Calculated properties

- RuFeZn2 in P4/mmm, at 6 GPa: DFT (PBE) (remark: doubtful) net magnetization 0.8 μ_B/atom
- RbMn3NbO9 in Pmn21, #31: DFT (r2SCAN) net magnetization 0.6 μ_B/atom
- C14 NbFe2, +1% biaxial strain in the (0001) plane: DFT (PBE) net magnetization 0.8 μ_B/atom
- lithium hexafluoromanganate(IV) in P-3m1, #164: DFT (PBEsol) net magnetization 0.3 μ_B/atom
- sodium ferrite in C2/m, #12, +1.6% biaxial strain in the (100) plane: DFT (r2SCAN) net magnetization 0.0 μ_B/atom; vs lab value: unstrained NaFeO2 (R-3m): saturation moment per atom 1.25 μB (in a saturating field, pulsed-field magnetization to 25 T)
- Ba2TiTaO6 in P4/mmm, #123: SCAN net magnetization 0.1 μ_B/atom
- MnNiZn2 in P4/mmm, #123: r²SCAN+rVV10 net magnetization 0.8 μ_B/atom
- FePdNi2 in Pmm2, #25: DFT (PBEsol) net magnetization 1.2 μ_B/atom
- RhNi in R-3m, #166: DFT (PBEsol) net magnetization 0.5 μ_B/atom
- VCl3 in R-3: DFT (r2SCAN) (remark: not the ground state) net magnetization 0.0 μ_B/atom
- LuMnHg2 in P4/mmm, #123, +2% biaxial strain in the (100) plane, other dimensions held: DFT (PBEsol) net magnetization 0.0 μ_B/atom
- RhCo in R-3m, #166, at 4 GPa: PBE+rVV10L net magnetization 1.1 μ_B/atom